First-principles data

| crystal | symmetry | system | theory | remark | result | observed |
|---|---|---|---|---|---|---|
| BaAu<sub>2</sub> | P6/mmm, no. 191 | - | MACE-MPA-0 (machine-learned potential) | - | V/N 30 Å³/atom | volume = 27.44 Å³/atom (diffraction) |
| RbGeO | I4/mmm | at 1 GPa | r²SCAN | - | lattice parameter along the a axis 3.977 Å; cell length c 19.24 Å; calculated density 3.800 g cm⁻³; average nearest-neighbour interatomic distance 2.123 Å; shortest Ge–X distance (X in the first shell) 1.763 Å; maximum first-shell bond length around germanium 1.763 Å | - |
| CuHf | Pm-3m, no. 221 | - | WC | - | density of electronic states g(E) within roughly 0.2 eV on either side of the Fermi level 1.455 states/eV per atom; average v<sub>F</sub> 2.632 10⁵ m/s | - |
| YVIr<sub>2</sub>Sb<sub>2</sub> | Pmn2<sub>1</sub>, no. 31 | - | PBEsol | - | V/N 20 Å³/atom | - |
| LiMgIr<sub>4</sub>Sn<sub>4</sub> | Pmm2, no. 25 | +1.5% biaxial strain in the (001) plane | PBEsol | - | V/N 18 Å³/atom | - |
| Gd<sub>2</sub>Li<sub>2</sub>In | P4/mbm, no. 127 | - | MACE-MPA-0 (machine-learned potential) | - | elastic stiffness coefficient c<sub>44</sub> 21.60 GPa; isotropic Poisson ratio (VRH) 0.314 | - |
| Ta4Ir | I4/m | - | HSE06 | - | density of electronic states g(E) within roughly 0.2 eV on either side of the Fermi level 0.446 states/eV per atom | - |
| carbon disulfide | P4<sub>2</sub>/mnm, no. 136 | - | HSE06+D3 | - | conduction-band effective mass 1.53 m0 | - |
| Ni<sub>3</sub>AuInBi | P-6m2, no. 187 | - | HSE06 | - | density of electronic states g(E) within roughly 0.2 eV on either side of the Fermi level 0.318 states/eV per atom | - |
| Hf4VC2N3 | I4mm | - | PBEsol+DMFT | - | largest long-lived d-shell local moment in the paramagnetic state 0.390 Bohr magnetons; largest instantaneous d-shell moment m<sub>inst</sub> 1.801 Bohr magnetons; effective mass enhancement 1.209 | - |
| Cd2CoPtN | P4/mmm | - | revTPSS | doubtful: it includes the strain energy of another functional's geometry | ΔE<sub>f</sub> 0.3 eV/atom | - |
| Ce<sub>2</sub>PdPt<sub>5</sub>Al<sub>4</sub> | Cmmm, no. 65 | on the lattice of Ca2PdPt5Al4 | PBEsol | - | magnetic moment per atom 0.1 μ_B/atom | - |
| BeMnS<sub>2</sub> | I-42d, no. 122 | - | HSE06 | - | threshold energy for strong absorption (10 per micrometer) 4.320 eV; spectral reflectance at 589 nm 16.02 %; index of refraction at 589 nm 2.335; absorption index k at 589 nm 0.000; index of refraction at 193 nm 2.814; absorption index k at 193 nm 0.698 | - |
| Ca<sub>2</sub>CoNi<sub>3</sub>P<sub>4</sub> | P-4m2, no. 115 | - | PET-OMat-S (machine-learned potential) | - | ΔE<sub>f</sub> -0.8 eV/atom | - |
| paraelectric barium aluminate | - | +1.2% biaxial strain in the (0001) plane | r²SCAN | - | conduction-band effective mass 0.46 m0 | - |
| MnSnCl<sub>6</sub> | P312, no. 149 | on the lattice of MgSnCl6 | N12-SX | - | calculated bandgap 1.9 eV | - |
| Pb4Se3Te | - | sheet | LDA | doubtful | hole effective mass m<sub>h</sub>* harmonically averaged over directions 0.113 m0 | - |
| RbZnP | P-6m2, no. 187 | - | LDA | - | hole effective mass m<sub>h</sub>* harmonically averaged over directions 0.241 m0; G<sub>H</sub> 29.54 GPa; isotropic Young's modulus in the Voigt–Reuss–Hill (VRH) scheme 72.61 GPa; elastic stiffness coefficient c<sub>11</sub> 122.9 GPa; elastic stiffness coefficient c<sub>12</sub> 37.61 GPa | - |
| PtNi<sub>6</sub>AgAl<sub>8</sub> | Cmmm, no. 65 | - | PBEsol | - | density of electronic states g(E) within roughly 0.4 eV on either side of the Fermi level 0.377 states/eV per atom | - |
| MgSc<sub>3</sub>Rh<sub>3</sub>Zn<sub>2</sub> | Amm2, no. 38 | - | WC | - | density of electronic states g(E) within roughly 0.2 eV on either side of the Fermi level 0.619 states/eV per atom | - |
| Zr<sub>4</sub>Au<sub>4</sub>AlGa<sub>3</sub> | P-43m, no. 215 | +3% uniaxial strain along [001], other dimensions held | r2SCAN+SOC | - | total energy per atom referenced to zero strain 10.14 meV atom⁻¹; axial stress under uniaxial loading (tensile positive) 5.128 GPa | - |
| Ni<sub>2</sub>AgCu<sub>5</sub> | Pmm2, no. 25 | -1% uniaxial strain along [100] | LDA | - | density of electronic states g(E) within roughly 0.2 eV on either side of the Fermi level 0.498 states/eV per atom | - |
| HfTaS3Te | P3m1, #156 | - | rev-vdW-DF2 | - | V/N 22 Å³/atom | - |
| MgSnSi2O7 | C2 | - | r²SCAN | - | calculated density 4.173 g cm⁻³; average nearest-neighbour interatomic distance 1.700 Å; lattice parameter along the a axis 6.490 Å; unit cell dimension b 8.375 Å; cell length c 4.686 Å; lattice angle β of the conventional cell 103.5 deg | - |
| lead(IV) sulfide | Fm-3m, no. 225 | - | r²SCAN | - | ΔE<sub>f</sub> 0.3 eV/atom | - |
| KCO<sub>2</sub>H | Cmcm, no. 63 | -2% biaxial strain in the (100) plane | r2SCANh | - | spectral reflectance at 589 nm 4.380 %; index of refraction at 589 nm 1.529; absorption index k at 589 nm 0.000; index of refraction at 193 nm 1.785; absorption index k at 193 nm 0.009 | - |
| germanium disulfide | I-42d, no. 122 | -1% biaxial strain in the (100) plane | HSE06 | - | calculated bandgap 3.8 eV | unstrained GeS2 (amorphous): optical gap = 3.15 eV |
| Hf<sub>2</sub>VIn | P4/mmm, no. 123 | -0.5% biaxial strain in the (001) plane | r²SCAN | - | density of electronic states g(E) within roughly 0.2 eV on either side of the Fermi level 0.962 states/eV per atom; average v<sub>F</sub> 3.075 10⁵ m/s; total energy per atom referenced to zero strain 0.402 meV atom⁻¹; direction-averaged in-plane stress σ<sub>ip</sub> (positive for tension) -0.686 GPa | - |
| Ca8Te3SeF8 | C2/m | - | r²SCAN | doubtful | conduction-band effective mass 1.23 m0 | - |
| AlGaN<sub>2</sub> | P3m1, no. 156 | -1.2% uniaxial strain along [11-20] | GLLB-SC | - | calculated direct gap E<sub>g</sub>,dir 4.002 eV | - |
| UPO | P4/nmm, no. 129 | - | HSE06 | doubtful | V/N 15 Å³/atom | - |
| krypton | Fm-3m, no. 225 | - | HSE06+D3 | - | calculated direct gap E<sub>g</sub>,dir 8.650 eV; G<sub>H</sub> 0.99 GPa; isotropic Young's modulus in the Voigt–Reuss–Hill (VRH) scheme 2.53 GPa; elastic stiffness coefficient c<sub>11</sub> 2.62 GPa; elastic stiffness coefficient c<sub>12</sub> 1.49 GPa; elastic stiffness coefficient c<sub>44</sub> 1.46 GPa | Kr (solid, Fm-3m): band gap = 11.6 eV (single crystal) |